Computed values

r2SCAN meta-GGA run on L12-ordered Fe3Pt, biaxially strained by +1% in the (001) plane finished: total magnetic moment per atom = 2.32 μB per atom; vs measured: unstrained Fe3Pt (Cu3Au (L1_2) type, ordered, Pm-3m): saturation moment per atom = 2.2 μB (extrapolated to 0 K, magnetization)
SCAN run on stannic selenide, sheet, +3% in-plane biaxial strain (remark: doubtful: the differences between the cells may be largely numerical noise or rounding; without LO-TO splitting) finished: maximum zone-center phonon frequency (no LO-TO splitting) = 245 cm^-1
DFT (PBEsol) run on ZrGe3O8 (C222), -1% biaxial strain in the (100) plane finished: length of lattice vector a = 5.400 Å, cell length b = 9.496 Å, cell length c = 5.308 Å, theoretical density = 5.333 g/cm³, mean NN distance = 1.907 Å, minimum distance from Zr to its nearest neighbors = 2.037 Å
DFT (PBE) run on CaPd5 (#191), biaxially strained by -0.8% in the (0001) plane finished: calculated band gap E_g = 0.00 eV
MS2 run on HfO3TeZr, sheet, ε = +2% along the shortest lattice translation, zero transverse strain finished: calculated smallest valence-to-conduction band gap at the same k-point = 1.379 eV
PBE+U run on O14Tl3V5 (#157) finished: mean atomic volume = 16.9 A^3/atom; vs measured: volume = 15.29 Å³/atom (296 K, diffraction)
DFT (PBE) run on Nb (Im-3m) finished: density of states within about 0.2 eV of the Fermi energy = 1.526 states/eV per atom, average Fermi velocity = 5.570 10⁵ m/s
DFT (PBEsol) run on CuZn (#166), biaxially strained by +0.75% in the (0001) plane (remark: doubtful) finished: E_strained − E_unstrained = 1.133 meV/atom
DFT-LDA run on cesium hexabromostannate(IV) (#225), with the lattice vectors of Cs2SnI6 finished: Hill-averaged Poisson ratio = 0.036, polycrystalline longitudinal sound velocity = 1.036 km/s, polycrystalline shear wave velocity = 0.719 km/s, elastic Debye temperature θ_D = 67.65 K
DFT (PBEsol) run on AlGa2InP4 (#8), biaxially strained by -1% in the (010) plane finished: calculated band gap E_g = 1.31 eV
PET-OMAD-S (machine-learned potential) run on AgCl2Na (#166) finished: ΔE relative to the P3m1 configuration = 1.672 meV/atom
DFT (PBEsol) run on AGS (#38) finished: mean atomic volume = 19.0 A^3/atom; vs measured: AgGaS2 (I-42d): volume = 21.15 Å³/atom (diffraction)